Calculated properties

With HSE, we obtain for PrNiBi (space group F-43m) (remark: 4f levels left out) a theoretical smallest direct gap of 1.35 eV and a theoretical fundamental gap including spin–orbit effects of 0.36 eV.

Calculations on InRe3N6 (space group R32) with HSE yield a theoretical smallest direct gap of 1.14 eV and a theoretical fundamental gap including spin–orbit effects of 1.09 eV.

Calculations on Sr2Mn2O4Se (space group Pnma, No. 62) with HSE yield a theoretical smallest direct gap of 3.16 eV, a ρ of 4.62 g/cm3 and an energy above the convex hull of competing phases of -38 meV/atom.

With HSEsol, we obtain for ZnNi(CN)4 (space group P42/mcm) a theoretical smallest direct gap of 5.34 eV, a ρ of 2.13 g/cm3 and an energy above the convex hull of competing phases of 265 meV/atom.

With HSE, we obtain for Rb2GeCl4 (space group Pnma, No. 62) a theoretical smallest direct gap of 4.66 eV and a theoretical fundamental gap including spin–orbit effects of 4.65 eV.

With HSE, we obtain for SrMnO3 (space group Pnma, No. 62) a theoretical smallest direct gap of 4.18 eV. Experiment gives SrMnO3 (4H hexagonal perovskite, P63/mmc) a band gap of 2.5 eV (film, UV-Vis transmission).

With HSE, we obtain for MoB6O12 (space group R-3, No. 148) a theoretical smallest direct gap of 4.10 eV and a theoretical fundamental gap including spin–orbit effects of 3.92 eV.

Calculations on perovskite-type RbTaO3 with HSEsol yield a theoretical smallest direct gap of 3.89 eV, a theoretical fundamental gap including spin–orbit effects of 3.31 eV, a ρ of 8.16 g/cm3 and an energy above the convex hull of competing phases of 23 meV/atom.

Calculations on Ca6ZrO8 (space group Fm-3m) with HSE yield a theoretical smallest direct gap of 5.76 eV and a theoretical fundamental gap including spin–orbit effects of 5.73 eV.

Calculations on Ni6Mo2Sb2O17 (space group R32, No. 155) with r²SCAN+U+rVV10 yield a theoretical smallest direct gap of 2.38 eV and a theoretical fundamental gap including spin–orbit effects of 2.10 eV.

Calculations on monoclinic Bi4Ti3O12 with HSE yield a theoretical smallest direct gap of 3.98 eV and a theoretical fundamental gap including spin–orbit effects of 3.42 eV. As measured, Bi4Ti3O12 (phase not stated) has a band gap of 2.9 eV (photocatalyst sample).

With HSE, we obtain for CoReO4 (space group C2/m, No. 12) a theoretical smallest direct gap of 2.01 eV, a ρ of 8.07 g/cm3 and an energy above the convex hull of competing phases of 41 meV/atom.